First-principles data

At the DFT (LDA) level, TiTa2Co9 in P4/mmm (remark: doubtful: it includes the strain energy of another functional's geometry) shows a formation energy of -0.3 eV per atom. At the DFT (PBE) level, GeSiN2O in Cc (-1.5% biaxial strain in the (001) plane) shows an energy difference ΔE with respect to the unstrained lattice of 4.984 meV atom⁻¹ and an average in-plane stress (σ$_{xx}$ + σ$_{yy}$)/2 (tensile > 0) of -3.674 GPa. According to DFT (PBE), Mo1 Nb3 Ru5 Ti1 in Pm, #6 has a lattice parameter a of 6.905 Å, a b of 3.042 Å, a c-axis lattice parameter of 7.421 Å, a ρ$_{calc}$ of 9.936 g/cm^3, a mean nearest-neighbour (NN) spacing of 2.630 Å and an interaxial angle β in the conventional cell of 95.81 deg. At the DFT (LDA) level, a freestanding sheet of molybdenum(IV) selenide (MoSe$_2$) (remark: without LO-TO splitting) shows a highest Γ-point phonon frequency of 360 cm⁻¹. According to MACE-MPA-0 (machine-learned potential), Ba2 Hf1 O6 Pb1 in P4/mmm, #123 has a c$_{44}$ of 64.52 GPa. At the DFT (LDA) level, Br1 Cs1 Ge1 I2 in Pmm2, #25 (remark: doubtful: it includes the strain energy of another functional's geometry) shows a total-energy difference E − E(ordered Pmmm) of 13.75 meV atom⁻¹. At the SevenNet-0+D3(BJ) (machine-learned potential) level, Al1 N3 Sc2 in I4/mmm, #139 (+3% [110] uniaxial strain) (remark: without LO-TO splitting) shows a highest Γ-point phonon frequency of 726 cm⁻¹. According to MACE-MPA-0 (machine-learned potential), LuIn3 in Pm-3m has a lowest zone-centre optic mode frequency (negative when imaginary) of 82.52 cm⁻¹. According to DFT (LDA), Al2 Cd1 S4 in Fd-3m, #227 (at p = 1.5 GPa) has a lattice parameter a of 10.13 Å, a ρ$_{calc}$ of 3.768 g/cm^3, a mean nearest-neighbour (NN) spacing of 2.405 Å and an average of the 6 shortest interatomic distances from the Al site of 2.400 Å. Experimentally, Al2 Cd1 S4 (spinel, Fd-3m) has a = 10.24 Å (high-pressure phase made at 4.5 GPa and 400 C) and a density of 3.65 g/cm³ (phase made at high pressure). At the DFT (PBE) level, Hf1 O6 Sr2 Ti1 in Amm2, #38 ([001]–[100] shear strain: +2.4%) shows an energy difference ΔE with respect to the unstrained lattice of 1.881 meV atom⁻¹ and a shearing stress (τ) of 1.875 GPa. According to GW (G₀W₀@PBE), rock-salt SnSe in Fm-3m (remark: doubtful: the step to a band edge, which was taken from another method's bands, may not hold here) has a theoretical electronic band gap of 0.2 eV. In the lab, SnSe (Pnma) shows a band gap of 0.9 eV (indirect). According to MACE-MPA-0 (machine-learned potential), Al1 Ga2 In1 O6 in Cm, #8 (+1% (001) biaxial strain) has an average volume per atom of 12 Å3/atom. At the AM05 level, Au1 Co1 La1 Zr1 in Amm2, #38 (remark: doubtful: it includes the strain energy of another functional's geometry) shows a formation energy of -0.3 eV per atom. At the DFT (PBEsol) level, ordered PbSe$_{0.5}$Te$_{0.5}$ in R-3m, #166 shows a ρ$_{calc}$ of 8.363 g/cm^3, a mean nearest-neighbour (NN) spacing of 3.102 Å, a lattice parameter a of 4.435 Å, a c-axis lattice parameter of 21.71 Å and an average of the 6 shortest interatomic distances from the Pb site of 3.137 Å. According to DFT (PBEsol), Al1 La2 O6 Ru1 in R-3, #148 has a net spin moment of 0.1 μB per atom. At the DFT (PBEsol) level, ordered Mg$_{0.375}$Zn$_{0.625}$O in Cm, #8 (-0.75% (100) biaxial strain) shows a maximum first-shell bond length around zinc of 1.988 Å and a perpendicular strain ε$_⊥$ along the (100) normal of 0.811 %. According to DFT (PBEsol), Hg3 P1 Sb1 in Pmm2, #25 has a formation energy of 0.2 eV per atom. According to MACE-MPA-0+D3(BJ) (machine-learned potential), Hf1 O6 Pb2 Ti1 in I4mm, #107 has a formation energy of -2.6 eV per atom. At the PBE0@PBE level, 4H-zinc(II) sulfide (initialized in form 1 of P63mc) shows a theoretical electronic band gap of 4.0 eV. As measured, it has a band gap of 3.85 eV (4H). At the DFT (r2SCAN) level, Hf1 Mo2 Si4 Zr1 in Pmm2, #25 shows a N(E) within ~0.2 eV of E$_F$ of 0.490 states/eV per atom. At the PBE+D3(BJ) level, Mo1 Re1 S3 Se1 in P-6m2, #187 (+3% (0001) biaxial strain) shows a lattice parameter a of 3.232 Å, a c-axis lattice parameter of 24.09 Å, a ρ$_{calc}$ of 6.970 g/cm^3, a mean nearest-neighbour (NN) spacing of 2.427 Å, a smallest first-neighbour distance of sulfur of 2.370 Å and a maximum first-shell bond length around sulfur of 2.421 Å. At the DFT (PBEsol) level, ScGa3O6 in Cm shows a smallest first-neighbour distance of oxygen of 1.835 Å and a maximum first-shell bond length around oxygen of 2.158 Å. At the LDA (VWN) level, N3 Nb1 Ta2 in P-6m2, #187 shows a N(E) within ~0.4 eV of E$_F$ of 0.270 states/eV per atom. At the MEAM (force field) level, Fe2Ni in C2/m shows a lowest zone-centre optic mode frequency (negative when imaginary) of 35.13 cm⁻¹. At the DFT (PBEsol) level, WC-type VN in P-6m2 shows a ρ$_{calc}$ of 6.453 g/cm^3, a mean nearest-neighbour (NN) spacing of 2.043 Å, a lattice parameter a of 2.712 Å, a c-axis lattice parameter of 2.624 Å and an average of the 6 shortest interatomic distances from the V site of 2.043 Å. In experiments on VN (cubic, Fm-3m), the density is 6.11 g/cm³. According to DFT (r2SCAN), Al2 Ba1 Ca3 Nb2 O12 in I4mm, #107 (remark: doubtful) has an electron band mass of 0.43 mₑ. According to DFT (PBEsol), cesium trichlorocobaltate(II) (CsCoCl$_3$) in R-3m, #166 (at the lattice parameters of CsMnCl$_3$) has a maximum local spin moment of 2.492 Bohr magnetons. Experiment gives unstrained CsCoCl3 (phase not stated) an ordered moment of 2.3 μB (single crystal, for Co, 4.2 K, neutron diffraction). At the DFT (PBEsol) level, ordered CdSe$_{0.2}$Te$_{0.8}$ in R3m, #160 (+0.8% (0001) biaxial strain) shows a theoretical electronic band gap of 0.4 eV. Experimentally, unstrained CdSe0.2Te0.8 (alloy, F-43m) has a band gap of 1.43 eV (photoluminescence). According to DFT (PBEsol), HfZr3Si4 in Pm has an average volume per atom of 17 Å3/atom. At the DFT (PBE) level, Al2 Co1 Cu1 in P4/mmm, #123 (at p = 5 GPa) shows a lattice parameter a of 2.858 Å, a c-axis lattice parameter of 5.921 Å, a ρ$_{calc}$ of 6.057 g/cm^3, a mean nearest-neighbour (NN) spacing of 2.479 Å, a smallest first-neighbour distance of aluminum of 2.452 Å and a maximum first-shell bond length around aluminum of 3.144 Å. According to DFT (PBE), MgNi3O4 in R-3m (at 6 GPa) has a maximum local spin moment of 1.340 Bohr magnetons. At the DFT (r2SCAN) level, Hf2 Ir1 Si8 Ti5 in Pm, #6 (+1.2% (010) biaxial strain) shows a lattice parameter a of 6.538 Å, a b of 3.694 Å, a c-axis lattice parameter of 10.16 Å, a ρ$_{calc}$ of 6.861 g/cm^3, a mean nearest-neighbour (NN) spacing of 2.504 Å and a smallest first-neighbour distance of silicon of 2.381 Å.